When Sc2TiZn3 in Cmmm is calculated with GGA-PBEsol, the magnetic moment is 0.03 μB per atom. When MnAgGa intermetallic in P6_3/mmc, no. 194 is calculated with MS-PBEl, the magnetic moment is 1.24 μB per atom. We ran GGA-PBEsol on K2VI3F in Immm and found that its magnetic moment is 0.43 μB per atom. When barium vanadium oxide (Ba2V3O9) in P2_1, no. 4 (+0.75% uniaxial strain along [001]) is calculated with HSE, the magnetic moment is 0.07 μB per atom. When manganese palladium platinum oxide (MnPd2PtO6) in Cmmm, no. 65 (+1.5% biaxial strain in the (001) plane, other dimensions held) is calculated with HSE, the magnetic moment is 0.50 μB per atom. When unstrained SrRuO3 (orthorhombic distorted perovskite (GdFeO3 type), Pnma) is measured, the saturation moment per atom is 0.28 μB (high-field magnetization). We ran r2SCAN+SOC on tetragonal perovskite SrRuO3 in I4/mcm, no. 140 (-1% uniaxial strain along [001]) and found that its magnetic moment is 0.40 μB per atom. We ran r²SCAN on DyTi2Co2 intermetallic in I4/mmm, no. 139 (-1.5% uniaxial strain along [100]) and found that its magnetic moment is 1.02 μB per atom. When barium lutetium iron oxide (Ba2LuFeO6) in Fm-3m, no. 225 is calculated with HSE (remark: not the ground state), the magnetic moment is 0.30 μB per atom. When titanium aluminum germanide (TiAlGe) in P-62m, no. 189 is calculated with DFT-LDA, the magnetic moment is 0.00 μB per atom. When molybdenum iron aluminum nitride (MoFe2AlN) in P4/mmm, no. 123 is calculated with mBEEF, the magnetic moment is 0.79 μB per atom. When Zr3Co6AlIn2 intermetallic in Immm, no. 71 is calculated with r²SCAN, the magnetic moment is 0.26 μB per atom. When Mn2CoGe (F-43m) is measured, the saturation moment per atom is 0.7475 μB (polycrystal, 5 K, SQUID). We ran GGA-PBEsol on manganese cobalt germanide (Mn2CoGe) in F-43m, no. 216 (remark: doubtful) and found that its magnetic moment is 0.75 μB per atom. When Mn5Si in Cmmm (at 8 GPa) is calculated with AM05, the magnetic moment is 0.49 μB per atom. We ran DD-RSH-CAM on magnesium nickel oxide (Mg3NiO4) in Pm-3m, no. 221 (+3% uniaxial strain along [110]) and found that its magnetic moment is 0.00 μB per atom. When strontium vanadium fluoride (SrVF6) in R-3m, no. 166 (+2% biaxial strain in the (11-20) plane) is calculated with LDA+U, the magnetic moment is 0.12 μB per atom. We ran r²SCAN on cesium plutonium chloride (Cs2PuCl6) in P-3m1, no. 164 and found that its magnetic moment is 0.44 μB per atom.